DFT results

Formula, Symmetry, System, observed, Functional, Result
beta-gallium mononitride, -, "Si replacing Ga (SiGa), sublattice concentration 1/16", -, DFT (PBE), unit cell dimension a 4.547 Å; mean distance between the dopant and its 4 nearest neighbours 1.797 Å; volumetric strain based on volume per atom -0.128 %
PbAs2Se2Te2, R-3m, -, -, rVV10, unit cell dimension a 4.151 Å; cell length c 40.16 Å
β-GaAlO3, -, -, -, DFT (PBE), unit cell dimension a 12.16 Å; b-axis length 2.992 Å; cell length c 5.785 Å; angle between the a and c axes of the conventional cell 104.3 degrees
MgHfB4, Pmmm, "Cd replacing Mg (CdMg), sublattice concentration 1/4", -, r2SCAN meta-GGA, unit cell dimension a 3.129 Å; b-axis length 3.514 Å; cell length c 5.379 Å; mean distance between the dopant and its 12 nearest neighbours 2.568 Å; volumetric strain based on volume per atom 1.644 %
SnSi2Ge3, Cm, "Ta replacing Sn (TaSn), sublattice concentration 1/5", -, DFT (PBEsol), unit cell dimension a 7.011 Å; b-axis length 12.16 Å; cell length c 3.924 Å; mean distance between the dopant and its 4 nearest neighbours 2.543 Å; volumetric strain based on volume per atom -1.480 %
Mo2Pt3Au3, P4mm, -, -, DFT (PBE), unit cell dimension a 3.996 Å; cell length c 8.253 Å
LiSrSb, Pnma, "Te replacing Sb (TeSb), sublattice concentration 1/8", -, r2SCAN meta-GGA, unit cell dimension a 8.023 Å; b-axis length 4.844 Å; cell length c 8.505 Å; mean distance between the dopant and its 10 nearest neighbours 3.334 Å; volumetric strain based on volume per atom -0.255 %
AlInN2, R3m, -, -, DFT (PBEsol), unit cell dimension a 3.301 Å; cell length c 16.39 Å; mass per unit volume 5.468 g/cm3; nearest-neighbor distance averaged over all atoms 1.951 Å; closest atom–atom distance 1.861 Å
zircon-type BTaO4, -, "Si replacing B (SiB), sublattice concentration 1/6", -, DFT (PBEsol), unit cell dimension a 6.301 Å; cell length c 5.546 Å; mean distance between the dopant and its 4 nearest neighbours 1.604 Å; volumetric strain based on volume per atom 3.524 %
AgCuIn4, I422, "Li replacing Ag (LiAg), sublattice concentration 1/4", -, DFT (PBE), unit cell dimension a 6.746 Å; cell length c 5.723 Å; mean distance between the dopant and its 10 nearest neighbours 2.858 Å; volumetric strain based on volume per atom -0.910 %
cubic copper diselenide, -, -, a = 6.123 Å, DFT-LDA, unit cell dimension a 5.988 Å; mass per unit volume 6.853 g/cm3; nearest-neighbor distance averaged over all atoms 2.403 Å; closest atom–atom distance 2.352 Å
kesterite Ag2ZnSnTe4, -, -, -, DFT (PBEsol), unit cell dimension a 6.348 Å; cell length c 12.38 Å
WMoSTe3, P3m1, "V substituting for Mo, 1 in 4", -, rev-vdW-DF2, unit cell dimension a 3.452 Å; cell length c 13.51 Å; mean distance between the dopant and its 6 nearest neighbours 2.552 Å; volumetric strain based on volume per atom -0.169 %
SnSiC2, P3m1, -, -, DFT (PBE), unit cell dimension a 3.348 Å; cell length c 11.02 Å; mass per unit volume 5.302 g/cm3; nearest-neighbor distance averaged over all atoms 1.985 Å; closest atom–atom distance 1.860 Å
In2GaSb3, Pm, "Pb replacing In (PbIn) (site 2 of 4), dopant: Pb, 12.5%", -, DFT (PBE), unit cell dimension a 8.024 Å; b-axis length 4.621 Å; cell length c 11.29 Å; mean distance between the dopant and its 4 nearest neighbours 2.983 Å; volumetric strain based on volume per atom 1.729 %
rock-salt TiC, Fm-3m, -, "a = 4.32 Å, density 4.9 g/cm³ (cubic)", DFT (PBEsol), unit cell dimension a 4.295 Å; mass per unit volume 5.021 g/cm3; nearest-neighbor distance averaged over all atoms 2.147 Å; average bond length from Ti to its 6 closest atoms 2.147 Å
InGaAlN3, P3m1, -, -, DFT (PBEsol), unit cell dimension a 3.266 Å; cell length c 16.09 Å
Hf2SnSiO8, I-4m2, -, -, DFT (PBEsol), unit cell dimension a 6.701 Å; cell length c 6.367 Å; mass per unit volume 7.338 g/cm3; nearest-neighbor distance averaged over all atoms 1.839 Å; average bond length from Sn to its 4 closest atoms 1.916 Å
GeNiSi, F-43m, -, -, DFT (PBE), unit cell dimension a 5.609 Å; mass per unit volume 6.000 g/cm3; nearest-neighbor distance averaged over all atoms 2.429 Å; closest atom–atom distance 2.429 Å
Mo4S7Se, P3m1, -, -, PBE+D3(BJ), unit cell dimension a 3.165 Å; cell length c 24.34 Å
Pb2SnSe3, C2/m, "Ga substituting for Pb (site 2 of 2), 25% Ga", -, DFT-LDA, unit cell dimension a 21.61 Å; b-axis length 4.168 Å; cell length c 7.235 Å; mean distance between the dopant and its 6 nearest neighbours 2.846 Å; volumetric strain based on volume per atom -4.888 %
Pb4SSe3, R-3m, "As substituting for Se (site 1 of 2), 1 in 12", -, DFT (PBEsol), unit cell dimension a 4.258 Å; cell length c 41.95 Å; mean distance between the dopant and its 6 nearest neighbours 2.961 Å; volumetric strain based on volume per atom -0.969 %
MoIr, P-6m2, -, -, DFT (PBEsol), unit cell dimension a 2.752 Å; cell length c 4.426 Å; mass per unit volume 16.48 g/cm3; nearest-neighbor distance averaged over all atoms 2.724 Å; closest atom–atom distance 2.724 Å
PtHg4, Im-3m, -, a = 6.2 Å (diffraction), r2SCAN meta-GGA, unit cell dimension a 6.306 Å